Compound  Symmetry  Case  Method  Remark  Result  lab value
Hf2Pd  I4/mmm, no. 139  -  revPBE  -  electronic density of states near the Fermi level (within about 0.2 eV) 0.681 states/eV per atom; average v_F 4.320 10⁵ m/s  -
Pt  -  -  GGA-PBE  -  electronic density of states near the Fermi level (within about 0.2 eV) 1.893 states/eV per atom; average v_F 4.088 10⁵ m/s; Hill-averaged shear modulus G_H 48.82 GPa; isotropic Young's modulus in the Voigt–Reuss–Hill (VRH) scheme 137.6 GPa; c11 290.7 GPa; c12 232.3 GPa  shear modulus = 60.8 GPa (293 K), Young's modulus = 172 GPa (fcc), C11 = 347 GPa (fcc), C12 = 250.7 GPa (fcc, 298 K)
VZrTi2N4  P4/mmm, no. 123  -  GGA-PBE  -  electronic density of states near the Fermi level (within about 0.2 eV) 0.527 states/eV per atom  -
bcc Ta  -  +1% biaxial strain in the (001) plane  r²SCAN  -  electronic density of states near the Fermi level (within about 0.2 eV) 1.268 states/eV per atom; average v_F 6.086 10⁵ m/s; directionally averaged bare plasma frequency 8.745 eV; Drude plasma frequency for light polarized in the basal plane 8.651 eV; ω_p ∥ c 8.930 eV; (ρλ)_avg over directions 4.383 10⁻¹⁶ Ω m²  unstrained Ta (Im-3m): plasma energy = 6.2 eV, plasma energy = 7.2 eV (295 K, Drude fit)
Al2N  I4_1/amd, no. 141  -  WC  -  electronic density of states near the Fermi level (within about 0.2 eV) 0.384 states/eV per atom  -
Sn  P6_3/mmc, no. 194  -  WC  -  electronic density of states near the Fermi level (within about 0.2 eV) 0.049 states/eV per atom  -
HfCl2  Fm-3m  -  SCAN  -  electronic density of states near the Fermi level (within about 0.2 eV) 1.411 states/eV per atom; average v_F 1.860 10⁵ m/s  -
Ti2VCN2  I4mm, no. 107  -  PBE+rVV10L  -  electronic density of states near the Fermi level (within about 0.2 eV) 0.459 states/eV per atom  -
B2 IrAl  Pm-3m, no. 221  at 4 GPa  r²SCAN  doubtful  electronic density of states near the Fermi level (within about 0.2 eV) 0.197 states/eV per atom; average v_F 4.315 10⁵ m/s  -
CsCl-type CuSc  -  -  r²SCAN  -  electronic density of states near the Fermi level (within about 0.2 eV) 0.637 states/eV per atom; average v_F 5.425 10⁵ m/s; Hill-averaged shear modulus G_H 42.95 GPa; isotropic Young's modulus in the Voigt–Reuss–Hill (VRH) scheme 112.1 GPa; c11 141.2 GPa; c12 73.08 GPa  -
fcc Ca  -  +1% biaxial strain in the (111) plane  GGA-PBE  -  electronic density of states near the Fermi level (within about 0.2 eV) 1.200 states/eV per atom; average v_F 4.169 10⁵ m/s; ω_p ∥ c 4.261 eV; (ρλ)_avg over directions 11.58 10⁻¹⁶ Ω m²; in-plane ρλ product 11.07 10⁻¹⁶ Ω m²; c-axis resistivity scaling figure of merit (ρ_0λ) 12.76 10⁻¹⁶ Ω m²  -
Zr2TaHfN4  P-6m2, no. 187  -  PW91  -  electronic density of states near the Fermi level (within about 0.2 eV) 0.372 states/eV per atom  -
GaAlAs2  R-3m, no. 166  -  PBE+D3(BJ)  -  electronic density of states near the Fermi level (within about 0.2 eV) 0.494 states/eV per atom; average v_F 7.349 10⁵ m/s  -
L12 ScPt3  Pm-3m  -  WC  -  electronic density of states near the Fermi level (within about 0.2 eV) 0.659 states/eV per atom; average v_F 3.995 10⁵ m/s  -
Li2RhAl  F-43m, no. 216  -  LDA (VWN)  -  electronic density of states near the Fermi level (within about 0.2 eV) 0.329 states/eV per atom; average v_F 7.790 10⁵ m/s  -
CaCuSe2  P4/mmm, no. 123  -  PW91  doubtful  electronic density of states near the Fermi level (within about 0.2 eV) 0.297 states/eV per atom  -